First-principles data

r²SCAN+D3(BJ) run on SnIn2SrO6 (R-3, no. 148) finished: volume = 15.4 Å³/atom
r2SCAN run on AgLuSSe (R-3m, no. 166), under biaxial strain of +3% in the (11-20) plane, other dimensions fixed finished: calculated band gap = 1.66 eV
PBEsol run on Ti2LaCsO6 (C2/m, no. 12) finished: elastic Debye temperature = 385.3 K
PBEsol run on B2 CuTi (remark: without LO-TO splitting) finished: highest zone-center phonon = 210 cm-1
LDA run on CrB-type nickel monoboride finished: volume = 7.6 Å³/atom [measured: volume = 8.02 Å³/atom (diffraction)]
HSE12 run on PdNiCuSi (I-4m2) finished: volume = 12.0 Å³/atom
PBEsol run on SnScIO6 (P312, no. 149), +1.2% biaxial strain parallel to (0001) finished: energy relative to the unstrained cell = 2.931 meV/atom, mean in-plane stress, positive in tension = 2.775 GPa
WC run on VZrHf2N4 (P3m1, no. 156) finished: density of states within about 0.2 eV of the Fermi level = 0.497 states/eV per atom
WC run on Zn2Cd3S4Se (R3m, no. 160) finished: hole mass (harmonic mean over directions) = 0.314 m_e
MACE-MPA-0 (machine-learned potential) run on La4Sr3O9 (R3, no. 146) finished: formation energy = -3.24 eV/atom
HSE06 run on InIr2W (P4/mmm, no. 123) finished: elastic Debye temperature = 347.5 K
r2SCAN run on Al3As2Sb (I-4m2), +0.75% biaxial strain in the (110) plane finished: volume = 25.2 Å³/atom
rev-vdW-DF2 run on PtTa2W (P4/mmm, no. 123) finished: volume = 16.7 Å³/atom
vdW-DF3-opt1 run on GeSi3 (R3m, no. 160), +1.6% biaxial strain parallel to (0001) finished: volume = 21.3 Å³/atom
PBEsol run on open-framework silicon (Si24), -1% biaxial strain parallel to (010) finished: volume = 21.2 Å³/atom [measured: unstrained Si (Fd-3m): volume = 20.02 Å³/atom (300 K, diffraction)]
PBEsol run on HgNaCsSe2 (I-4m2, no. 119) finished: hole mass (harmonic mean over directions) = 0.240 m_e, shear modulus (Hill average) = 12.11 GPa, Young's modulus (Hill average) = 30.61 GPa, elastic constant C11 = 47.80 GPa, elastic constant C12 = 11.77 GPa
SG4 run on orthorhombic CuSrO2, [010]–[001] shear strain: +1.2% finished: density of states within about 0.2 eV of the Fermi level = 0.173 states/eV per atom, energy relative to the unstrained cell = 0.460 meV/atom, shear stress = 0.868 GPa
r2SCAN run on Ga2AlGe (P4/mmm, no. 123) finished: volume = 17.6 Å³/atom
PET-OMat-S (machine-learned potential) run on AgNiY2 (Amm2, no. 38), in the unit cell of Y2PtAg (remark: without LO-TO splitting) finished: highest zone-center phonon = 169 cm-1
r²SCAN+D3(BJ) run on 1T-vanadium ditelluride, under biaxial strain of -4.5% in the (0001) plane, other dimensions fixed finished: magnetic moment = 0.43 μB/atom
r2SCAN run on CdEr3N (Pm-3m) finished: volume = 21.7 Å³/atom
r²SCAN+D3(BJ) run on Sc2AsPSe8 (C2, no. 5) (remark: doubtful) finished: hole mass (harmonic mean over directions) = 0.605 m_e
MACE-MPA-0 (machine-learned potential) run on ZnRu2Y2 (Immm, no. 71) finished: bulk modulus = 99 GPa
PBEsol run on PbZrCaSrO6 (R3, no. 146), uniaxial [1-100] strain of -0.8% finished: energy relative to the unstrained cell = 0.484 meV/atom, uniaxial stress, positive in tension = -1.391 GPa